| crystal | space group | case | method | remark | result | measured |
|---|---|---|---|---|---|---|
| MoVTaO8 | Cm, no. 8 | 7.5 GPa | PBEsol | - | conduction-band effective mass 1.07 m₀ | - |
| ordered Ge0.5Si2.5N4 | Pm, no. 6 | +1.6% axial strain in the [100] direction | GFN1-xTB (tight binding) | - | atomic volume 11.6 Å³/atom | - |
| 4H-SnS2 | P63mc | - | HSE06@PBE | - | computed electronic band gap 2.08 eV | band gap 2.22 eV (4-layer polytype, optical absorption) |
| ordered Sn0.5Si0.5S2 | C2, no. 5 | - | PBEsol | - | atomic volume 26.7 Å³/atom | - |
| ordered Hf0.75Zr0.25O2 | P-42m, no. 111 | +0.5% axial strain in the [001] direction | PBE | - | conduction-band effective mass 0.92 m₀ | - |
| RhCoLi2O4 | C2/m, no. 12 | (100) in-plane biaxial strain of -1.5% | SCAN | - | computed electronic band gap 1.74 eV | - |
| Li2BiNbO6 | R3 | - | PET-OMat-S (machine-learned potential) | - | bulk modulus B 104 GPa | - |
| Sn3HfO8 | P2, no. 3 | cell parameters taken from HfTi3O8 | SCAN | doubtful | directional harmonic mean hole mass ⟨1/mh*⟩⁻¹ 2.518 m₀ | - |
| Ga7P3Sb4 | R3m | +1% uniaxial strain along [0001] | PBEsol | - | energy relative to the unstrained structure 0.818 meV atom⁻¹; σ_uniaxial (tensile > 0) 1.155 GPa | - |
| AgHfGe | I4/mmm, no. 139 | - | rSCAN | doubtful: it includes the strain energy of another functional's geometry | enthalpy of formation -0.40 eV per atom | - |
| hexagonal ZnTe | P63mc, no. 186 | - | HSE03 | - | computed electronic band gap 2.12 eV | ZnTe (P63mc): band gap 2.3 eV (nanostructure, micro-photoluminescence of single nanowires at room temperature) |
| NaH | Fm-3m | - | revPBE | without LO-TO splitting | highest-frequency Γ mode without LO–TO splitting 450 cm^-1 | highest zone-centre phonon 500.3 cm⁻¹ (powder, zone-centre TO phonon) |
| AlRu | P-6m2, no. 187 | - | PBE | - | enthalpy of formation -0.46 eV per atom | AlRu (Pm-3m): formation enthalpy -124.1 kJ/mol (powder, direct synthesis calorimetry) |
| rhombohedral Sb | R-3m | -2% biaxial strain in the (0001) plane | SCAN | - | atomic volume 29.4 Å³/atom | unstrained Sb (R-3m): volume 30.21 Å³/atom (299 K, diffraction) |
| GaScY2N4 | R-3m, no. 166 | - | PET-OMat-S (machine-learned potential) | - | second-order elastic constant C44 66.20 GPa | - |
| Ga4InAs2Sb3 | R3m, no. 160 | (0001) in-plane biaxial strain of +1% | PBE+D3 | - | DOS near EF (about ±0.2 eV) 0.030 states/eV per atom | - |
| Bi2Pb2Se5 | P-3m1, no. 164 | (0001) in-plane biaxial strain of +2% | HSE06@PBE | - | computed electronic band gap 0.73 eV | - |
| Al2GaInS6 | R3, no. 146 | - | PBEsol | - | directional harmonic mean hole mass ⟨1/mh*⟩⁻¹ 0.625 m₀ | - |
| Sn3Co7Ag2 | P3m1, no. 156 | - | PBE | - | DOS near EF (about ±0.4 eV) 1.098 states/eV per atom; spin polarization near EF -58.20 %; highest spin moment of any atom 1.635 μ_B | - |
| Zn3Be2S3Se2 | R3m, no. 160 | (0001) in-plane biaxial strain of -2.25% | AM05 | - | energy relative to the unstrained structure 9.407 meV atom⁻¹; mean biaxial stress (tension positive) -3.863 GPa | - |
| GaBaLiP2 | I-4m2, no. 119 | uniaxial [001] strain of +2%, laterally clamped | HSE06@PBE | - | computed direct band gap 1.347 eV | - |
| Al2ScInSb4 | Pmm2, no. 25 | - | PBEsol | - | computed direct band gap 0.825 eV | - |
| Ni3Pt3FeMn | P4mm, no. 99 | - | MACE-MPA-0 (machine-learned potential) | - | second-order elastic constant C44 118.5 GPa | - |
| AlGaAsP | Pmm2 | -1.2% biaxial strain in the (010) plane | PBE+D3(BJ) | - | directional harmonic mean hole mass ⟨1/mh*⟩⁻¹ 0.229 m₀ | - |
| Sr3ZrTi2O9 | P4/mmm | - | SevenNet-0 (machine-learned potential) | - | atomic volume 13.2 Å³/atom | - |
| CoSc2SiP4 | P-6m2, no. 187 | - | PET-OMat-S (machine-learned potential) | - | atomic volume 20.3 Å³/atom | - |
| ordered PtGe0.125Si0.875 | Pm, no. 6 | (100) in-plane biaxial strain of +1.5% | PBEsol | - | cell length a 5.525 Å; lattice constant b 7.347 Å; unit cell dimension c 6.023 Å; crystallographic density Dx 12.43 g/cm³; ⟨dNN⟩ 2.425 Å; shortest Pt–neighbor distance in the first coordination shell 2.405 Å | - |
| Hg3SSeTe | P3m1 | - | Stillinger-Weber (force field) | without LO-TO splitting | highest-frequency Γ mode without LO–TO splitting 329 cm^-1 | - |
| ordered ZnS0.6Se0.4 | R3m, no. 160 | 2 GPa | r2SCAN+D3(BJ)-ATM | - | conduction-band effective mass 0.18 m₀ | - |
| Mg2CdZn3O6 | R3 | +1.2% uniaxial strain along [0001] | PET-OMat-S (machine-learned potential) | - | atomic volume 13.1 Å³/atom | - |
| Mg2SrN2 | P-3m1, no. 164 | - | PBE0@PBE | - | computed electronic band gap 3.42 eV | - |
| Ru3O | P-31c, no. 163 | - | PET-OMAD-S (machine-learned potential) | without LO-TO splitting | highest-frequency Γ mode without LO–TO splitting 376 cm^-1 | - |